Task: estimate the HSE06@PBE result for alpha-magnesium chloride (R-3m) ((0001) biaxial strain, ε∥ = +2%).
Answer: calculated widest gap near the Fermi level 6.667 eV and calculated gap between filled and empty levels 6.667 eV
Experiment gives unstrained MgCl2 (R-3m) a band gap of 7.5 eV (estimated from Cl K X-ray emission and absorption spectra).

Q: What does rev-vdW-DF2 give for Sc2Pb2Se5 (P-3m1)?
A: The calculated widest gap near the Fermi level is 0.271 eV and the calculated gap between filled and empty levels is 0.271 eV.

Task: estimate the DFT-HSE06 result for a Se dopant on a N site (site 8 of 8) in ordered Ge0.5Si2.5N4 (Pm) (1 of 16 replaced) (remark: doubtful).
Answer: calculated widest gap near the Fermi level 1.485 eV

Task: estimate the HSEsol result for ordered Ga0.25Al0.75N (Cm).
Answer: calculated widest gap near the Fermi level 4.874 eV and calculated gap between filled and empty levels 4.874 eV
In experiments on Ga0.25Al0.75N (alloy, wurtzite, P63mc), the band gap is 5.25 eV (film, 300 K, deep-UV photoluminescence).

Q: What does optB86b-vdW give for In4Se3S (P3m1)?
A: The calculated widest gap near the Fermi level is 0.401 eV and the calculated gap between filled and empty levels is 0.401 eV.

Q: What does DFT-PBE give for Mg substituting for La in Ba2LaSbO6 (R-3) (1 in 4)?
A: The calculated widest gap near the Fermi level is 3.686 eV and the calculated gap between filled and empty levels is 0.000 eV.

Task: estimate the DFT-PBE result for ZrLi2TeO6 (R3).
Answer: calculated widest gap near the Fermi level 2.839 eV and calculated gap between filled and empty levels 2.839 eV
Measurements on it find a band gap of 4.06 eV.

Task: estimate the DFT-PBE result for a S dopant on a Cl site in cesium hafnium chloride (Fm-3m) (1 of 24 replaced).
Answer: calculated widest gap near the Fermi level 3.112 eV and calculated gap between filled and empty levels 0.000 eV
Experimentally, undoped Cs2HfCl6 (Fm-3m) has an optical gap of 5.6 eV (powder, photoluminescence excitation maximum of the intrinsic 375 nm emission).

Q: What does DFT-HSE06 give for Bi substituting for Mg in MgZnCl4 (C2/m) (under +1.6% of biaxial strain in the (100) plane ({0001} on the underlying hexagonal axes), 1 in 6)?
A: The calculated widest gap near the Fermi level is 3.209 eV, the calculated gap between filled and empty levels is 1.744 eV, the net spin moment of the cell is 1 μB and the largest spin moment on one atom is 0.307 μB.

Q: What does revPBE give for a Cl dopant on a Se site in ordered MgTe0.25Se0.75 (P-43m) (1 of 12 replaced)?
A: The calculated widest gap near the Fermi level is 1.980 eV and the calculated gap between filled and empty levels is 0.000 eV.

Task: estimate the DFT-r2SCAN result for a freestanding sheet of palladium disulfide.
Answer: calculated widest gap near the Fermi level 1.359 eV and calculated gap between filled and empty levels 1.359 eV

Task: estimate the DFT-HSE06 result for MgH4O2Cl2 (C2/m).
Answer: calculated widest gap near the Fermi level 6.820 eV and calculated gap between filled and empty levels 6.820 eV

Task: estimate the HSE06@PBE result for the neutral S self-interstitial in galena (lead sulfide) (supercell of 32 atoms).
Answer: calculated widest gap near the Fermi level 0.540 eV and calculated gap between filled and empty levels 0.540 eV
Measurements on undoped PbS (Fm-3m) find a band gap of 0.41 eV (powder, diffuse reflectance).

Task: estimate the revTPSS result for a neutral Mg vacancy in MgO2 (Pa-3) (24-atom cell).
Answer: calculated widest gap near the Fermi level 3.694 eV and calculated gap between filled and empty levels 0.000 eV
In experiments on MgO2 (Pa-3), the optical gap is 4.41 eV (nanostructure, UV-Vis absorption).

Q: What does DFT-PBEsol give for a Si dopant on a N site in sodium nitrate (C2/c) (1 of 6 replaced)?
A: The calculated widest gap near the Fermi level is 2.991 eV and the calculated gap between filled and empty levels is 0.000 eV.

Task: estimate the revTPSS result for a freestanding sheet of ScSbTe3.
Answer: calculated widest gap near the Fermi level 0.423 eV and calculated gap between filled and empty levels 0.423 eV